Computed values

AuNb6Ta in Pm-3 was studied in HSE06 hybrid DFT, where its bulk modulus K equals 195 GPa. Within PET-OMAD-S (machine-learned potential), Rb2ICl in Amm2 is found to have a bulk modulus K of 12 GPa. MgLiNaS2 in P3m1 was studied in PET-OMat-S (machine-learned potential), where its bulk modulus K equals 36 GPa. Al3Ti6CN2 in Cm was studied in HSE06 hybrid DFT, where its bulk modulus K equals 163 GPa. CuY in Pm-3m was studied in r2SCAN meta-GGA, where its bulk modulus K equals 75 GPa. In experiments on CuY (Pm-3m), the bulk modulus is 70.5 GPa (single crystal, from single-crystal elastic constants). BiPb4Au4Sb3 in P-43m was studied in DFT (PBEsol), where its bulk modulus K equals 72 GPa. IrCsS2 in R-3m was studied in SevenNet-l3i5 (machine-learned potential), where its bulk modulus K equals 77 GPa. Within DFT (PBEsol), Hg5SSe3Te in R3m is found to have a bulk modulus K of 50 GPa. AuCaSrSb in F-43m was studied in DFT (PBEsol), where its bulk modulus K equals 47 GPa. In4PAs2Sb in P-42m was studied in DFT-LDA, where its bulk modulus K equals 59 GPa. AgCuBeGeSe4 in I-4 was studied in PET-OMat-S (machine-learned potential), where its bulk modulus K equals 58 GPa. Within DFT (PBEsol), Al2Sc2GeO8 in C2/m is found to have a bulk modulus K of 155 GPa. AuPdSc2 in P4/mmm was studied in PET-OMAD-S (machine-learned potential), where its bulk modulus K equals 111 GPa. Co4AsP3SeS3 in R3 was studied in DFT (PBEsol), where its bulk modulus K equals 167 GPa. BaSrZn4In2Ga2 in Amm2 was studied in PET-OMat-S (machine-learned potential), where its bulk modulus K equals 43 GPa. PbAg2SiS3Se in P1 was studied in PET-OMAD-S (machine-learned potential), where its bulk modulus K equals 37 GPa.